First-principles data

[PET-OMat-S (machine-learned potential)] Ba3LaCu4 [P4/mmm]: atomic volume = 29 A^3/atom
[PBEsol] rhombohedral CrZr4N5 [R-3m]: atomic volume = 11 A^3/atom
[r2SCAN] Zr4GaSnC2 [P-6m2]: atomic volume = 18 A^3/atom
[r2SCAN] tetragonal NbZr2Ge2 [P4/mbm]: atomic volume = 19 A^3/atom
[HSE06+D3] rhombohedral CS14 [R-3m]: atomic volume = 28 A^3/atom [experimental value: volume = 25.30 Å³/atom (diffraction)]
[PBEsol] tetragonal CdCuAgSiTe4 [I-4]: atomic volume = 29 A^3/atom
[PET-MAD-S 1.6 (machine-learned potential)] ScInSi2O7 [Imma], -1% biaxial strain in the (001) plane: atomic volume = 9 A^3/atom
[HSE06] monoclinic ZrCdSi2O7 [C2], uniaxial strain ε = -3% along [100]: atomic volume = 12 A^3/atom